Computed values

hybrid DFT (HSE06) gives LaOBr (P4/nmm) a calculated band gap of 5.2 eV. As measured, it has a band gap of 5.35 eV (powder, diffuse reflectance).
r2SCAN+rVV10 predicts that Cs2Zn10P3Br13 (Pc) has a volume of 28 Å3/atom.
HSE06 with spin-orbit coupling where it matters, averaged at 300 K predicts that La2ZnSnO6 (P21/c) (carriers: holes) has a HSE06 mean hole effective mass m_h* of 1.27 m₀.
hybrid DFT (HSE06) predicts that cesium trifluoride (CsF3) (R-3m) has a calculated band gap of 4.1 eV.
r2SCAN+rVV10 predicts that AgMgGe (P4/nmm) has a volume of 19 Å3/atom.
vdW-DF-cx gives LuSI (R-3m) a ρ of 6.31 g cm⁻³ and an E_compound − E_competing phases of 41 meV per atom. In the lab, LuSI (hexagonal) shows a density of 5.7 g/cm³ (X-ray density).
r2SCAN+rVV10 predicts that PbTlBr2Cl (Cmcm) has an enthalpy of formation of -1.1 eV atom⁻¹.
DFT (r2SCAN) predicts that CsRuHgAs (Cmcm) has a ρ of 6.94 g cm⁻³, an E_compound − E_competing phases of 18 meV per atom, a cohesive energy (E_coh) of 2.98 eV atom⁻¹ and a density of states at the Fermi level of 0.45 per eV per atom.
r2SCAN+rVV10 predicts that CsIO2 (Amm2) has a ρ of 5.15 g cm⁻³, an E_compound − E_competing phases of 264 meV per atom and a cohesive energy (E_coh) of 2.93 eV atom⁻¹.
DFT (r2SCAN) predicts that strontium hafnate (SrHfO3) (P4/mbm) has a frequency shift per unit pressure of the highest Gamma-point phonon of 5.78 cm⁻¹ per GPa, a Grüneisen constant of the highest-wavenumber vibration at the Brillouin zone centre of 1.18, a ∂ω/∂P (highest-energy Raman-active phonon) of 7.07 cm⁻¹ per GPa, a smallest zone-centre mode Grüneisen parameter γ_i (ω > 50 cm⁻¹) of 0.07, a hydrostatic bulk modulus of 163 GPa and a highest Γ-point phonon frequency without LO–TO splitting of 797 cm⁻¹.
DFT (r2SCAN) predicts that SnLiP (R3m) has a volume of 24 Å3/atom.
r2SCAN+rVV10 gives ZnSrSbH (P3m1) a ρ of 5.45 g cm⁻³, an E_compound − E_competing phases of -95 meV per atom and a cohesive energy (E_coh) of 2.95 eV atom⁻¹.
DFT (r2SCAN) gives Re2Si (P63/mmc) a magnetization M of 0.0 μB/atom.
DFT (r2SCAN) predicts that Th2SbP (R-3m) has a r2SCAN square-wire resistivity ρ (w = 8 nm, T = 300 K) of 58.8 micro-ohm cm.
DFT (LDA) gives Zr4PSBr4 (Pm) a ρ of 5.66 g cm⁻³ and a density of states at the Fermi level of 0.27 per eV per atom.
DFT (r2SCAN) gives HfTiRe (I4mm) an enthalpy of formation of -0.3 eV atom⁻¹.